Computed values

* PtNi$_3$Ge$_2$Si$_2$ (space group Pm, no. 6), neutral Si on the Ni site (Si$_{\mathrm{Ni}}$) (site 1 of 3), 32-site supercell: DFT (PBE) average DOS within approximately ±0.4 eV of the Fermi level 0.359 states/eV per atom
* Hf$_2$Ti$_3$CN$_4$ (space group R-3m, no. 166), Zr on the Hf site (Zr$_{\mathrm{Hf}}$), 16.7% Zr-doped: DFT (PBEsol) average DOS within approximately ±0.4 eV of the Fermi level 0.362 states/eV per atom
* HfPtSi (110) (space group F-43m, no. 216), 10.8 Å thick film: HSE06@PBE (remark: doubtful: the step to a band edge, which was taken from another method's bands, may not hold here) ionisation energy 4.23 eV
* In$_2$AlP$_3$ (space group P3m1, no. 156), neutral Al monovacancy (V$_{\mathrm{Al}}$), 24 atoms per supercell, pure elements as reference: SCAN (remark: doubtful) formation enthalpy 5.14 eV
* MoSeTe (space group Pnma, no. 62), 2D form, 1L: DFT-LDA EA 4.02 eV
* Fe$_3$CoNi$_2$ (space group C2/m, no. 12): DFT (r2SCAN) net magnetization 1.92 μ_B/atom
* orthorhombic GeS (space group Pnma), sheet, 3 layers: rev-vdW-DF2 (remark: doubtful) energy of cleavage 0.48 J m-2
* YTi$_2$Ga$_4$ (space group I4/mmm, no. 139), neutral H in an interstitial position (H$_{\mathrm{i}}$), 28-site supercell: DFT-LDA average DOS within approximately ±0.4 eV of the Fermi level 0.709 states/eV per atom
* rock salt nickel oxide (110), 5.8 Å thick film: DFT (PBEsol) (remark: not the ground state; doubtful) DOS spin polarization near E$_F$ -72.41 %, maximum local spin moment 1.095 μ_B
* B19 TiAu martensite (110), 6.1 Å thick film: DFT (PBEsol) specific surface energy 1.84 J m-2
* aluminum nitride (110) (space group F-43m, no. 216), 7.7 Å thick film: PBE+D3(BJ) (remark: doubtful: it includes the strain energy of another functional's geometry) specific surface energy 2.71 J m-2
* ZrTiNiSi$_3$ (010) (space group Amm2, no. 38), 3.7 Å thick film: DFT (PBEsol) average nearest-neighbor distance 2.399 Å, film thickness (nucleus to nucleus) 2.992 Å, minimum interatomic distance 2.235 Å
* ScIn$_2$Ga$_3$N$_6$ (space group Cm, no. 8): PET-OMat-S (machine-learned potential) formation enthalpy -0.48 eV/atom
* Si$_6$SnGe$_5$ (space group P31m, no. 157): DFT (r2SCAN) cell volume per atom 22.2 Å³ per atom
* ordered Cd$_{0.6}$Zn$_{0.4}$S$_{0.6}$Se$_{0.4}$ (11-20) (space group R3m, no. 160), 8.1 Å thick film: AM05 (remark: doubtful: it includes the strain energy of another functional's geometry) specific surface energy 0.34 J m-2
* ThRhAl (space group P-62m): SevenNet-0 (machine-learned potential) polycrystalline shear modulus in the Voigt-Reuss-Hill approximation 16.91 GPa, Hill Young's modulus E$_H$ 48.46 GPa, c$_{11}$ 133.0 GPa, c$_{12}$ 104.2 GPa, c$_{13}$ 115.1 GPa, c$_{33}$ 169.2 GPa
* carbon dioxide (0001) (space group P3$_1$21, no. 152), 4.6 Å thick film: DFT (PBEsol) ionisation energy 9.23 eV
* C49-titanium disilicide: DFT (PBE) lattice parameter a 3.547 Å, length of lattice vector b 13.56 Å, c lattice constant 3.578 Å, calculated density 4.017 g/cc, average nearest-neighbor distance 2.503 Å, minimum interatomic distance 2.402 Å; vs expt.: density = 3.9 g/cm³ (C49); TiSi2 (Cmcm): a = 3.55, b = 13.49, c = 3.55 Å (film, X-ray diffraction, on the paper's own axes)
* AlBN$_2$ (010) (space group Pmc2$_1$, no. 26), 5.0 Å thick film: TPSS ionisation energy 5.11 eV
* InGaSSe (space group R3m), sheet, 1 layer: optB86b-vdW EA 4.67 eV
* Mn$_2$InB$_2$ (100) (space group Cmmm, no. 65), 4.3 Å thick film: DFT (PBE) (remark: doubtful) work function φ 4.41 eV
* ordered PbTe$_{0.5}$S$_{0.5}$ (110) (space group P4/mmm, no. 123), 9.4 Å thick film: HSE03 calculated E$_g$^dir 0.512 eV
* In2Ga3As4Sb (space group R3m), (11-20) surface, 4.2 Å film: DFT (PBEsol) EA 3.74 eV
* CsRbZrCl$_6$ (space group F-43m, no. 216), neutral Cs monovacancy (V$_{\mathrm{Cs}}$), 36 atoms per supercell, pure elements as reference: PET-OMat-S (machine-learned potential) formation enthalpy 4.00 eV
* titanium monosilicide, thin (001)-oriented layer, ≈10-Å-thick layer: DFT (PBEsol) work function φ 4.14 eV
* TiSSe (space group P6$_3$mc, no. 186), 2D form, layer count 2: r2SCAN+rVV10 (remark: doubtful) ionisation energy 6.42 eV
* palladium (111) (space group Fm-3m, no. 225), 17.9 Å thick film: DFT (PBEsol) average nearest-neighbor distance 2.741 Å, film thickness (nucleus to nucleus) 15.68 Å, minimum interatomic distance 2.739 Å
* YFe$_4$Al$_8$ (space group I4/mmm, no. 139), neutral Al monovacancy (V$_{\mathrm{Al}}$) (14-fold site), 26-site supercell: DFT (PBEsol) average outward breathing displacement of the defect's nearest neighbours -0.010 Å, maximum host-atom displacement 0.198 Å
* 2H-lead iodide: r2SCAN+rVV10 cell volume per atom 42.3 Å³ per atom; vs expt.: volume = 41.79 Å³/atom (diffraction)
* Sr2TiReO6 (space group Fm-3m, No. 225), calcium incorporated on the strontium sublattice, on 1 of 8 sublattice sites: DFT (PBEsol) lattice parameter a 7.839 Å, average bond length at the dopant site (12 nearest neighbors) 2.752 Å, relative change in mean atomic volume -0.410 %
* karrooite (magnesium dititanate), (001) surface, 15.2 Å thick film: DFT-LDA (remark: doubtful: it includes the strain energy of another functional's geometry) specific surface energy 1.59 J m-2
* Na$_2$CdSnTe$_4$ (100) (space group I-42m, no. 121), 12.3 Å thick film: DFT-LDA EA 4.94 eV